A Pb-for-Ga substitution (site 3 of 3) in Al3Ga4MgBa2 [C222, orthorhombic] (substituted fraction x = 1/12) was studied in DFT-LDA (remark: doubtful: it includes the strain energy of another functional's geometry), where its substitutional energy equals 0.3 eV.
The (100) surface of Mg2Pd [I4/mcm] (9.5 Å film) was studied in DFT-LDA (remark: doubtful: it includes the strain energy of another functional's geometry), where its surface energy equals 1.4 J m⁻².
Within r²SCAN+D3(BJ), neutral interstitial O in Sn2S3Te [P1, triclinic] (pure-element reservoirs, 24-atom supercell) is found to have an E_f of -1.1 eV.
Within PET-OMat-S (machine-learned potential), Ni2Hf3Ge4 [C2/m, monoclinic] is found to have an incompressibility of 140 GPa.
Al3Zn(110) surface [P4/mmm, tetragonal] (6.0 Å thick layer) was studied in DFT (PBEsol), where its density of states within about 0.2 eV of the Fermi energy equals 0.509 states/eV per atom.
Al5Ru6Ti [Cmmm, orthorhombic] was studied in HSE06 hybrid DFT, where its density of states within about 0.4 eV of the Fermi energy equals 0.548 states/eV per atom.
NbCa5N4F2 [Amm2, orthorhombic] was studied in DFT (PBEsol), where its density of states within about 0.4 eV of the Fermi energy equals 0.205 states/eV per atom.
Within HSE06 hybrid DFT, a neutral Zn vacancy (site 2 of 5) in CdZn7Se2Te6 [Pmm2] (32-atom cell, from the pure elements) (remark: doubtful: it includes the strain energy of another functional's geometry) is found to have an E_f of 3.2 eV.
Sc substituting for Sn in ZnSnBi2 [I-42d] (1 in 8) was studied in r2SCAN meta-GGA, where its cell length a equals 6.488 Å, its cell length c equals 13.15 Å, its average distance from the dopant site to its 4 nearest neighbors equals 2.895 Å and its relative change in volume per atom equals -0.337 %.
Hf substituting for Zr (next to 6 Te) in a sheet of Zr2SeTe3 (1 in 12) was studied in r2SCAN meta-GGA, where its E_vac − E_F equals 5.0 eV.
A neutral Ba vacancy defect in Sr2BaS3 [P-3m1, trigonal] (24-site supercell) was studied in DFT-LDA (remark: doubtful: the moment doesn't fit the electron count, so bands are partly filled on this k-mesh), where its net spin magnetization integrated over the cell equals 1.641 μB and its largest local spin magnetic moment μ_spin equals 0.113 μB.
A N-for-O substitution (site 3 of 4) in mullite-type Fe4Bi2O9 (substituted fraction x = 1/18) was studied in r2SCAN meta-GGA (remark: not the ground state), where its cell length a equals 8.069 Å, its lattice constant b equals 8.448 Å, its cell length c equals 5.958 Å, its average distance from the dopant site to its 3 nearest neighbors equals 1.864 Å and its relative change in volume per atom equals -1.333 %.
Measurements on Y2C (R-3m) find a work function of 2.9 eV (polycrystal, photoelectron spectroscopy). Y2C(001) surface [Fd-3m, cubic] (12.8 Å thick layer) was studied in HSE06 hybrid DFT, where its E_vac − E_F equals 2.8 eV.
PdRb2O2(010) surface [Cmc2_1, orthorhombic] (22.3 Å thick layer) was studied in MS1 (remark: doubtful: it includes the strain energy of another functional's geometry), where its surface energy equals 0.6 J m⁻².
Within r²SCAN+rVV10, Ag2GeTe3(010) surface [Cc, monoclinic] (20.0 Å thick layer) is found to have a valence band maximum below the vacuum level of 5.1 eV.
A neutral S vacancy defect in V4C2PS [P-6m2, hexagonal] (32-site supercell) was studied in DFT (PBEsol), where its density of states within about 0.4 eV of the Fermi energy equals 0.558 states/eV per atom.
Within PBEsol+SOC, InPdGd [P-62m, hexagonal] is found to have a density of states within about 0.2 eV of the Fermi energy of 0.736 states/eV per atom, a largest local spin magnetic moment μ_spin of 6.768 μB and a maximum on-site orbital magnetic moment (absolute value) of 0.066 μB.
Within SOGGA11-X, Ag substituting for Sn in Sr3Sn2O7 [Cmcm] (1 in 8) (remark: doubtful) is found to have a calculated largest energy gap near the Fermi level of 3.187 eV.
Within AM05, CdPbSTe(11-20) surface [R3m, rhombohedral] (6.3 Å thick layer) is found to have a valence band maximum below the vacuum level of 4.9 eV.
An Al-for-Sn substitution in SnHfCd2O6 [R3, rhombohedral] (substituted fraction x = 1/4) was studied in r2SCAN meta-GGA, where its net spin magnetization integrated over the cell equals 1 μB and its largest local spin magnetic moment μ_spin equals 0.121 μB.
Within GLLB-SC, Mg6STe4Se [C2, monoclinic] (remark: doubtful) is found to have a hole effective mass (harmonic mean over directions) of 0.620 m₀.
Zn7Ir3(110) surface [C2/m, monoclinic] (14.7 Å thick layer) was studied in optB88-vdW, where its E_vac − E_F equals 4.6 eV.
Within HSE06 hybrid DFT, Pt3V [P6_3/mmc, hexagonal] is found to have a calculated energy band gap of 0.0 eV.
Within r2SCAN meta-GGA, Ga6P3As2Sb [Cm] is found to have a cell length a of 13.22 Å, a lattice constant b of 3.987 Å and a cell length c of 11.27 Å.
Within r2SCAN meta-GGA, In4AuPd7 [Cm, monoclinic] (far configuration) is found to have a density of states within about 0.4 eV of the Fermi energy of 0.325 states/eV per atom.
Within DFT-LDA, SnAg2Pd3 [C2/m, monoclinic] is found to have a density of states within about 0.4 eV of the Fermi energy of 0.302 states/eV per atom.
CaGe2P2 [C2/m, monoclinic] was studied in BEEF-vdW, where its density of states within about 0.4 eV of the Fermi energy equals 0.097 states/eV per atom.
Within PET-MAD-S 1.6 (machine-learned potential), FrLiHgS2 [I-4m2] is found to have an incompressibility of 27 GPa.
PbCdAsSb [I2_12_12_1, orthorhombic] was studied in AM05, where its formation energy from the elements equals 0.1 eV atom⁻¹.
Experimentally, Ta2N (P-31m) has a formation enthalpy of -270.7 kJ/mol (298.15 K, combustion bomb calorimetry). Within mBEEF, Ta2N [P-31m] (remark: doubtful: it includes the strain energy of another functional's geometry) is found to have a formation energy from the elements of -0.9 eV atom⁻¹.
Al2ZnPtCa [I4mm, tetragonal] was studied in r2SCAN meta-GGA, where its density of states within about 0.2 eV of the Fermi energy equals 0.459 states/eV per atom.
A neutral Al-on-Co antisite (site 1 of 2) in Al6NiCo3Ru2 [Pmmm, orthorhombic] (24-site supercell) was studied in HISS, where its density of states within about 0.4 eV of the Fermi energy equals 0.200 states/eV per atom, its spin polarization ratio near the Fermi energy equals 5.87 %, its net spin magnetization integrated over the cell equals 5.103 μB and its largest local spin magnetic moment μ_spin equals 1.555 μB.